Calculated properties

compound, symmetry, theory, modulus of rigidity [GPa], elastic modulus [GPa], measured
Ir₁₁La₄, C2/m, r²SCAN, 63, 170, -
Zr2O3Te, P21/c, r²SCAN+rVV10, 44, 109, -
WTa₂Rb₂TeO₁₂, C2/m, r²SCAN, 94, 227, -
GdAg7Mn7InF48, P1, r²SCAN+U, 15, 39, -
GaPb₅KO₁₂, C2/m, r²SCAN+rVV10, 32, 83, -
MgBa₂H₆, P-3m1, r²SCAN+rVV10, 31, 73, -
IrOs₂FeMn₂, Pmma, r²SCAN, 126, 318, -
Nb₅Ge₄, Pnma, r²SCAN, 73, 192, -
InAlO3, R-3, r²SCAN, 98, 254, -
Rh₂Pt₄Pd₉Cs₂Te₃₀, P-31m, r²SCAN, 23, 59, -
BeMn₁₆Ca₇As₁₆, Pm, r²SCAN, 36, 90, -
AlCuY, P-62m, r²SCAN, 45, 115, -
Yb₂C, P-3m1, r²SCAN, 15, 39, -
iron monosilicide (FeSi), P6/mmm, r²SCAN, 99, 244, "FeSi (P213): shear modulus 116.5 GPa (ultrasonic interferometry with synchrotron X-rays), Young's modulus 310 GPa"
LiCo3GeO8, R-3m, r²SCAN, 49, 122, -
LaInN2, R-3m, r²SCAN, 47, 128, -
cadmium zirconate (CdZrO₃), Pnma, r²SCAN, 78, 205, -
Cs3Ba7N, P4/mbm, PBEsol, 2, 5, -
Na2Si2O5, P21/c, r²SCAN, 37, 88, "Na2Si2O5 (amorphous): shear modulus 22.9 GPa, Young's modulus 60.3 GPa"
Hf₃HgB₄Bi, P3m1, r²SCAN, 66, 167, -
Ru₄WSc₂Lu, Fd-3m, r²SCAN, 92, 236, -
Zr₂₀Sb₁₂N₃I, P-31m, r²SCAN, 58, 147, -
GaCoNb₄, P4/nbm, r²SCAN, 86, 222, -
MoK₂TeF₁₂, P1, r²SCAN+rVV10, 12, 31, -
RhAl₄F₁₅, R-3c, r²SCAN, 62, 132, -
Ti₂NS₂, P-3m1, r²SCAN, 33, 83, -
PdLa₈Ge₅, I-4, r²SCAN, 25, 64, -
CoMnB₈, P2/m, r²SCAN, 208, 498, -
Hg₄Ra₅As₂, P-3m1, r²SCAN+D4, 6, 17, -
NiRh3O8, Fmmm, r²SCAN+U, 85, 224, -
Cr₃Nb₃C, Fd-3m, r²SCAN, 133, 340, -
Te₂Se, P6₃mc, r²SCAN+rVV10, 14, 36, -